Calculated properties

ordered MgS0.25Se0.5Te0.25 (#5) was studied in WC (remark: doubtful: it includes the strain energy of another functional's geometry), where its total energy with respect to the I-42m-ordered phase equals 5.523 meV per atom.
Within PBEsol, Zr2TaMn3 (P4/mmm) (+0.8% uniaxial strain along [001]) is found to have a cell volume per atom of 15.0 Å3/atom.
Within LDA, HfNbCoGe2 (#12) ((001) plane strained biaxially by +2%) is found to have a mean density of states in a window of roughly ±0.2 eV centred on E_F of 0.604 states/eV per atom.
Within GW (G0W0@r²SCAN), BaGaBO4 (Pnma) is found to have a calculated E_g of 5.75 eV.
Within LDA, C10H5Cl2NO2 (P-1) (at 1 GPa) (remark: doubtful) is found to have a m_h* (harmonic average over directions) of 4.521 m_e.
Within HSE06, Cs2CuBrCl6 (#139) (shear strain of +1.5% between the [001] and [100] directions) is found to have a calculated direct gap E_g,dir of 1.548 eV, a m_h* (harmonic average over directions) of 0.990 m_e, an energy relative to the unstrained structure of 0.039 meV per atom and a shearing stress (τ) of 0.035 GPa.
Ba2NiF6 (#164) was studied in PBEsol+U (remark: doubtful), where its conduction-band effective mass equals 4.52 m_e.
Within r2SCAN, pyrochlore gadolinium stannate is found to have a largest on-site spin moment of 6.751 μB. As measured, it has an ordered moment of 6 μB (pyrochlore, for Gd, 0.1 K, powder neutron diffraction).
Within MACE-MPA-0 (machine-learned potential), Ta4RhSn (#97) is found to have a formation energy of -0.01 eV/atom.
TiMoNiGa5 (Pmm2) was studied in LDA (remark: doubtful: it includes the strain energy of another functional's geometry), where its formation energy equals -0.32 eV/atom.
Within PET-OMat-S (machine-learned potential), Ga6PAs5 (#8) ((010) plane strained biaxially by -2%) is found to have an energy relative to the unstrained structure of 7.826 meV per atom and an average in-plane normal stress (+ tensile, − compressive) of -2.768 GPa.
Within PBEsol, LiSbSe2 (R-3m) (on the lattice of InSbSe2) is found to have a conduction-band effective mass of 0.16 m_e.